Simulation summary

| Crystal | Space group | experiment | Theory | Remark | Mean atomic volume [Å³ per atom] |
|---|---|---|---|---|---|
| silver indium selenide (AgInSe2) | No. 12 | AgInSe2 (I-42d): volume = 27.00 Å³/atom (diffraction) | SG4 | - | 21.5 |
| RbMoBr6 | R-3m | - | PBEsol | - | 31.4 |
| YScPd | Pnma | - | MACE-MPA-0 (machine-learned potential) | - | 23.2 |
| Ag2Al6AsP3Te4 | No. 42 | - | HSE06 | - | 25.6 |
| SnPb6GeSe8 | No. 8 | - | r2SCAN+rVV10 | - | 30.5 |
| BiSbGeO5 | No. 8 | - | MACE-MPA-0+D3(BJ) (machine-learned potential) | - | 14.6 |
| Sr12SiGe3O4 | Pm | - | PBEsol | - | 25.2 |
| AgInSbS4 | No. 74 | - | BEEF-vdW | - | 24.3 |
| Ag2ZnSiSe2Te2 | No. 42 | - | r²SCAN | - | 27.0 |
| Li4BaBi2 intermetallic | No. 166 | - | r2SCAN+D3(BJ) | - | 25.4 |
| ZrSbSe | Immm | - | PET-OMAD-S (machine-learned potential) | - | 22.6 |
| copper vanadium selenide (Cu2VSe4) | No. 111 | - | rev-vdW-DF2 | - | 23.0 |
| FeCo4Pd6Cu intermetallic | No. 25 | - | EAM (force field) | - | 13.2 |
| Sc3Au2AlZn3 intermetallic | No. 8 | - | r2SCAN+SOC | - | 17.7 |
| La3NiIr2Zn3 intermetallic | No. 189 | - | PBEsol | - | 19.8 |
| calcium tin oxide (Ca2SnO4) | No. 55 | volume = 13.02 Å³/atom (diffraction) | PBEsol | - | 13.0 |
| CaAg | Pm-3m | CaAg (Cmcm): volume = 27.05 Å³/atom (diffraction) | HSE06 | - | 26.4 |
| ScCuO2 | Cmcm | ScCuO2 (P63/mmc): volume = 12.78 Å³/atom (11 K, diffraction) | SevenNet-0 (machine-learned potential) | - | 13.0 |
| Bi4As4Se8Te3S | No. 6 | - | MACE-MPA-0+D3(BJ) (machine-learned potential) | - | 26.7 |
| bismuth indium sulfide (BiIn3S6) | No. 11 | - | PBEsol | - | 23.0 |
| ScHf3C2S2 | No. 156 | - | PBEsol | - | 14.6 |
| barium lanthanum silicide (BaLaSi2) | No. 63 | - | PET-MAD-S 1.6 (machine-learned potential) | - | 29.1 |
| tungsten molybdenum sulfide (W2Mo3S10) | No. 8 | - | SevenNet-0+D3(BJ) (machine-learned potential) | - | 17.2 |
| As7P5Te12 | Cm | - | SevenNet-0+D3(BJ) (machine-learned potential) | doubtful: it relaxed to a cell whose proportions differ from the given one's by over 8% | 25.8 |